DFT results

* wakefieldite (yttrium orthovanadate): PET-OMat-S (machine-learned potential) volume 13.8 Å³ per atom [experiment: volume 13.28 Å³/atom (diffraction)]
* orthorhombic rhodium germanide Rh$_{5}$Ge$_{3}$ in Cmmm, no. 65: HISS volume 13.6 Å³ per atom
* trigonal SrBiAsO$_{6}$ in P312, no. 149: r²SCAN volume 14.2 Å³ per atom
* rhombohedral Hg$_{7}$Se$_{6}$Te in R3m, no. 160: PBEsol volume 29.6 Å³ per atom
* rhombohedral ordered CdS$_{0.2}$Se$_{0.8}$ in R3m, no. 160: PBEsol volume 27.4 Å³ per atom
* trigonal magnesium cobalt oxide Mg$_{2}$CoO$_{3}$ in P$\bar{3}$m1, no. 164: HSE06 volume 9.4 Å³ per atom
* SrMgPdSnGe in C2221: r2SCAN+rVV10 volume 22.7 Å³ per atom
* tetragonal potassium rhodium phosphide KRh$_{2}$P$_{2}$ in I4/mmm, no. 139: r2SCAN+SOC volume 20.0 Å³ per atom [experiment: volume 19.59 Å³/atom (diffraction)]
* AlSc2Zr in P4/mmm: WC volume 21.0 Å³ per atom
* HfSnSe2Te2 in P-3m1, -1.2% uniaxial strain along [0001]: rVV10 volume 28.9 Å³ per atom
* orthorhombic intermetallic Rh$_{2}$InSn$_{3}$ in Fmm2, no. 42: PBEsol volume 19.3 Å³ per atom
* Pb4CGe3 in P-4m2, -3% biaxial strain in the (001) plane: vdW-DF3-opt2 volume 27.7 Å³ per atom
* tetragonal rubidium potassium mercury selenide RbKHgSe in I$\bar{4}$m2, no. 119: PBEsol+D3(BJ) volume 29.1 Å³ per atom
* tetragonal intermetallic Hf$_{2}$Au$_{3}$Li in P4mm, no. 99: r2SCAN+D3(BJ) volume 17.7 Å³ per atom
* monoclinic intermetallic AgAl$_{3}$ in C2/c, no. 15: N12 volume 16.3 Å³ per atom
* hexagonal intermetallic VAl$_{5}$ in P6$_{3}$22, no. 182: r²SCAN volume 14.9 Å³ per atom
* orthorhombic Al$_{3}$BP$_{4}$ in Amm2, no. 38: r²SCAN volume 18.3 Å³ per atom
* rhombohedral PbZn$_{4}$SSe$_{4}$ in R3m, no. 160: AM05 volume 25.1 Å³ per atom
* tetragonal Hf$_{2}$ZrCN$_{2}$ in I4mm, no. 107: PET-OMat-S (machine-learned potential) volume 12.1 Å³ per atom
* cubic calcium magnesium silicide Ca$_{7}$MgSi$_{4}$ in P$\bar{4}$3m, no. 215: r²SCAN volume 29.5 Å³ per atom
* trigonal rubidium tin indium chloride RbSnInCl$_{6}$ in P312, no. 149: HSE06 volume 34.7 Å³ per atom
* InGa3Sb4 in I-42m: PET-OMAD-S+D3(BJ) (machine-learned potential) volume 28.9 Å³ per atom
* orthorhombic intermetallic V$_{5}$Pd in Cmmm, no. 65, pressure: 1.5 GPa: MEAM (force field) (remark: doubtful: it relaxed to a cell whose proportions differ from the given one's by over 8%) volume 14.0 Å³ per atom
* Mg2Li in C2/c: HSE06 volume 21.6 Å³ per atom